Within r2SCAN+D3(BJ), TiSn3Se8 [C2/m] ((100) biaxial strain, ε∥ = +2%, ε⊥ = 0) is found to have a near-Fermi-level density of states (DOS, window half-width ≈ 0.4 eV) of 0.174 states/eV per atom, a strain energy Es of 8.125 meV/atom and a mean biaxial stress (tension positive) of 2.547 GPa.
Hf3Ti5N8 [Pmmm] (under uniaxial strain of +1.6% in the [100] direction) was studied in PBEsol, where its near-Fermi-level density of states (DOS, window half-width ≈ 0.4 eV) equals 0.428 states/eV per atom.
Within r2SCAN, Co3Ni2Si10 [C2/m] (+6.75% shear strain between [100] and [010]) is found to have a near-Fermi-level density of states (DOS, window half-width ≈ 0.4 eV) of 0.195 states/eV per atom, a strain energy Es of 10.72 meV/atom and a shearing stress of 4.254 GPa.
PtPb4 [Ccce] (at the lattice parameters of PtSn4) was studied in r2SCAN (remark: doubtful), where its near-Fermi-level density of states (DOS, window half-width ≈ 0.4 eV) equals 0.357 states/eV per atom.
HfZrTi2Se8 [Pmm2] ((001)-plane biaxial strain: -2%) was studied in PBE (remark: doubtful: the average over energy may be far from the value at the Fermi level itself, and can even change the other way), where its near-Fermi-level density of states (DOS, window half-width ≈ 0.4 eV) equals 0.349 states/eV per atom.
hexagonal Mg2Ni was studied in PW91, where its near-Fermi-level density of states (DOS, window half-width ≈ 0.4 eV) equals 0.493 states/eV per atom.
Fe2GeC4 [Fd-3m] (on the lattice of Fe2GeO4) was studied in PBEsol, where its near-Fermi-level density of states (DOS, window half-width ≈ 0.4 eV) equals 0.629 states/eV per atom, its spin polarisation in the vicinity of the Fermi level equals -8.49 % and its maximum local spin moment equals 1.562 μB.
Ta4RuS8 [P-3m1] ((0001) biaxial strain, ε∥ = +3%, ε⊥ = 0) was studied in revPBE, where its near-Fermi-level density of states (DOS, window half-width ≈ 0.4 eV) equals 0.473 states/eV per atom.
Within PBE, FePtB [Cm] is found to have a near-Fermi-level density of states (DOS, window half-width ≈ 0.4 eV) of 0.677 states/eV per atom, a spin polarisation in the vicinity of the Fermi level of -39.00 % and a maximum local spin moment of 2.430 μB.
In the lab, unstrained PdCrO2 (delafossite, R-3m) shows an ordered moment of 2.2 μB (single crystal, for Cr, 2 K, single-crystal neutron diffraction). Within revPBE, PdCrO2 [C2/m] (-1.5% uniaxial strain along [010]) is found to have a near-Fermi-level density of states (DOS, window half-width ≈ 0.4 eV) of 0.276 states/eV per atom and a maximum local spin moment of 2.550 μB.
CoGe2 [Cmce] was studied in PBEsol, where its near-Fermi-level density of states (DOS, window half-width ≈ 0.4 eV) equals 0.409 states/eV per atom.
Within PBEsol, HfNbTi2O8 [Cm] ((001) biaxial strain, ε∥ = +1.5%, ε⊥ = 0) (remark: doubtful) is found to have a near-Fermi-level density of states (DOS, window half-width ≈ 0.4 eV) of 0.359 states/eV per atom.
Within PBEsol, HfZrN2 [P-6m2] ((0001) biaxial strain, ε∥ = +3%, ε⊥ = 0) is found to have a near-Fermi-level density of states (DOS, window half-width ≈ 0.4 eV) of 0.253 states/eV per atom.
HfTi3Si4 [Pm] (+1.5% shear strain between [100] and [010]) was studied in LDA, where its near-Fermi-level density of states (DOS, window half-width ≈ 0.4 eV) equals 0.371 states/eV per atom, its strain energy Es equals 1.720 meV/atom and its shearing stress equals 2.481 GPa.
RhCo3Ni4Al8 [P4/mmm] (strained +2.25% in shear between [110] and [001]) was studied in r2SCAN, where its near-Fermi-level density of states (DOS, window half-width ≈ 0.4 eV) equals 0.498 states/eV per atom, its strain energy Es equals 2.623 meV/atom and its shearing stress equals 3.183 GPa.
CrSSe [P3m1] ((0001) biaxial strain, ε∥ = +1%, ε⊥ = 0) was studied in rev-vdW-DF2, where its near-Fermi-level density of states (DOS, window half-width ≈ 0.4 eV) equals 0.603 states/eV per atom, its spin polarisation in the vicinity of the Fermi level equals 75.38 %, its maximum local spin moment equals 2.442 μB, its strain energy Es equals 1.619 meV/atom and its mean biaxial stress (tension positive) equals 1.535 GPa.
Experimentally, TiFe2 (P63/mmc) has an ordered moment of 1.4 μB (for Fe, the largest, on the 6h site, at 4 K). C14 TiFe2 was studied in RPBE, where its near-Fermi-level density of states (DOS, window half-width ≈ 0.4 eV) equals 1.237 states/eV per atom, its spin polarisation in the vicinity of the Fermi level equals -11.49 % and its maximum local spin moment equals 1.119 μB.
Fe2SnSi [P-6m2] was studied in PBEsol, where its near-Fermi-level density of states (DOS, window half-width ≈ 0.4 eV) equals 0.862 states/eV per atom, its spin polarisation in the vicinity of the Fermi level equals -49.35 % and its maximum local spin moment equals 1.399 μB.
Within PBE+D3(BJ), Hf2Pt3Se10 [P-3m1] is found to have a near-Fermi-level density of states (DOS, window half-width ≈ 0.4 eV) of 0.177 states/eV per atom.
Within PBE+D3(BJ), Hf2SSe2Te [Cm] (+2.4% uniaxial strain along [001], other dimensions held) (remark: doubtful) is found to have a near-Fermi-level density of states (DOS, window half-width ≈ 0.4 eV) of 0.142 states/eV per atom.
Within r2SCAN+rVV10, AlIn [Fd-3m] is found to have a near-Fermi-level density of states (DOS, window half-width ≈ 0.4 eV) of 0.433 states/eV per atom.
alpha-Nb2C [Pnma] was studied in WC, where its near-Fermi-level density of states (DOS, window half-width ≈ 0.4 eV) equals 0.447 states/eV per atom.
Ba2LaNi3O7 [Pmmm] was studied in r2SCAN+rVV10, where its near-Fermi-level density of states (DOS, window half-width ≈ 0.4 eV) equals 0.327 states/eV per atom, its spin polarisation in the vicinity of the Fermi level equals -44.12 % and its maximum local spin moment equals 1.367 μB.
Measurements on MnSe2 (cubic, Pa-3) find an ordered moment of 5 μB (for Mn, 4.2 K). MnSe2 [Pa-3] was studied in r2SCAN, where its near-Fermi-level density of states (DOS, window half-width ≈ 0.4 eV) equals 0.576 states/eV per atom, its spin polarisation in the vicinity of the Fermi level equals -12.46 % and its maximum local spin moment equals 3.122 μB.
Fe15Co [Pm-3m] (uniaxially strained by +2% along [001], zero transverse strain) was studied in PBEsol, where its near-Fermi-level density of states (DOS, window half-width ≈ 0.4 eV) equals 0.836 states/eV per atom, its spin polarisation in the vicinity of the Fermi level equals 22.77 %, its maximum local spin moment equals 2.373 μB and its uniaxial stress (tension positive) equals 5.585 GPa.
NbMo2N3 [P-6m2] was studied in PBE, where its near-Fermi-level density of states (DOS, window half-width ≈ 0.4 eV) equals 0.438 states/eV per atom.
Nb2S3Se [P3m1] was studied in GFN1-xTB (tight binding), where its near-Fermi-level density of states (DOS, window half-width ≈ 0.4 eV) equals 1.021 states/eV per atom.
Within PBE, Li4Mn4PAs3 [P4mm] (remark: doubtful) is found to have a near-Fermi-level density of states (DOS, window half-width ≈ 0.4 eV) of 0.451 states/eV per atom.
W2MoVS8 [Pmm2] was studied in PBE, where its near-Fermi-level density of states (DOS, window half-width ≈ 0.4 eV) equals 0.234 states/eV per atom.
Within PBE+D3(BJ), Ta2W3S5Se5 [Cm] is found to have a near-Fermi-level density of states (DOS, window half-width ≈ 0.4 eV) of 0.288 states/eV per atom.
TaWCN [P31m] was studied in r2SCAN, where its near-Fermi-level density of states (DOS, window half-width ≈ 0.4 eV) equals 0.091 states/eV per atom.
Within LDA, KMnP2S7 [C2] is found to have a near-Fermi-level density of states (DOS, window half-width ≈ 0.4 eV) of 0.176 states/eV per atom and a maximum local spin moment of 3.910 μB.